Simulation summary

compound; symmetry; method; volume [A^3/atom]; experimental value
AcIr₂B₂; I4/mmm, tetragonal; PBE; 16.6; -
CsCl-type ThAs; -; PBE; 24.3; ThAs (Fm-3m): volume 26.62 Å³/atom (diffraction)